Computed values

## scheelite-type MoCaO4
PET-OMAD-S+D3(BJ) (machine-learned potential) results
V/N: 12.4 Å³ per atom
experiment: volume 12.99 Å³/atom (298 K, diffraction)

## Mn2TaHf (space group #123)
PBEsol results
V/N: 14.4 Å³ per atom

## Cr6SnGe (space group P-3m1), 2 + 2 superlattice
PBEsol results
V/N: 12.8 Å³ per atom

## GaNiAuPt (space group #129), superlattice period 1 + 1
SevenNet-l3i5 (machine-learned potential) results
V/N: 15.2 Å³ per atom

## AgCu2Br4 (space group P-42m)
PET-MAD-S 1.6 (machine-learned potential) results
V/N: 27.1 Å³ per atom

## BaSrTi2O6 (space group Pmm2), 2 + 2 superlattice
PBEsol results
V/N: 12.2 Å³ per atom

## NbIr3 (space group P63/mmc)
MACE-MPA-0 (machine-learned potential) results
V/N: 15.1 Å³ per atom
experiment: NbIr3 (Pm-3m): volume 14.75 Å³/atom (diffraction)

## Cr3Si-type PtTi3
PBEsol results
V/N: 15.5 Å³ per atom
experiment: volume 15.91 Å³/atom (diffraction)

## AgCuC4N6 (space group #38), superlattice period 2 + 2
HSE06+D3 results
remark: doubtful: two programs disagree under rev-vdW-DF2
V/N: 15.0 Å³ per atom

## Ga2InAuLa (space group #44)
PET-MAD-S 1.6 (machine-learned potential) results
V/N: 22.0 Å³ per atom

## Zr2TiSnS2Se6 (space group Cm), 2 + 2 superlattice
rVV10 results
V/N: 24.9 Å³ per atom

## SnMgO3 (space group #63)
SevenNet-0+D3(BJ) (machine-learned potential) results
V/N: 11.0 Å³ per atom

## ordered Mo3Mg0.5Cd0.5 (space group #200), superlattice period 1 + 1
PBEsol results
V/N: 15.7 Å³ per atom

## ordered Hf0.5Zr0.5S0.5Se1.5 (space group #6)
r2SCAN+D3(BJ) results
V/N: 24.7 Å³ per atom

## ordered Ba0.5Ca0.5ZnBiH (space group #6), superlattice period 1 + 1
r2SCAN results
V/N: 22.8 Å³ per atom

## Ir5Ti (space group #65)
SevenNet-0 (machine-learned potential) results
V/N: 14.6 Å³ per atom

## ordered CdSi0.5Ge0.5N2 (space group #82), superlattice period 3 + 3
PET-OMAD-S (machine-learned potential) results
V/N: 12.4 Å³ per atom

## ordered Sn0.125Ge0.125Si0.75 (space group #17), superlattice period 2 + 2
HSE06 results
V/N: 21.9 Å³ per atom

## V2CrC (space group #63)
r2SCAN results
V/N: 10.3 Å³ per atom

## Ir2NiSi2 (space group #164)
AM05 results
V/N: 13.3 Å³ per atom

## Pd2Nb (space group #71)
SevenNet-l3i5 (machine-learned potential) results
V/N: 16.1 Å³ per atom

## ordered V2In0.5Ga0.5C (space group #187), superlattice period 3 + 3
MACE-MPA-0 (machine-learned potential) results
V/N: 12.7 Å³ per atom

## Sr2Pd4ZnGe3 (space group P-4m2)
PBEsol results
V/N: 19.2 Å³ per atom

## Al2Os (space group #62)
r2SCAN results
V/N: 13.9 Å³ per atom

## VCaSrO3 (space group #10), superlattice period 1 + 1
PBEsol results
remark: not the ground state
V/N: 12.9 Å³ per atom

## MgCoNiIn (space group F-43m)
r2SCAN results
remark: doubtful
V/N: 14.6 Å³ per atom

## Al3CuAg2W2 (space group #99)
HSE06 results
V/N: 15.2 Å³ per atom

## ordered Sr0.5Ca0.5F2 (space group #123), superlattice period 1 + 1
HSE06 results
V/N: 15.0 Å³ per atom

## ordered AgAl0.5In0.5Se2 (space group #6), superlattice period 1 + 1
r2SCAN results
V/N: 26.6 Å³ per atom

## Cu2Ag (space group #63)
r2SCAN results
V/N: 13.5 Å³ per atom

## Ga6N3P2As (space group #6)
r2SCAN results
V/N: 15.7 Å³ per atom

## Ta2Nb2Mn3Fe (space group Pmm2), 4 + 4 superlattice
PBEsol results
V/N: 13.8 Å³ per atom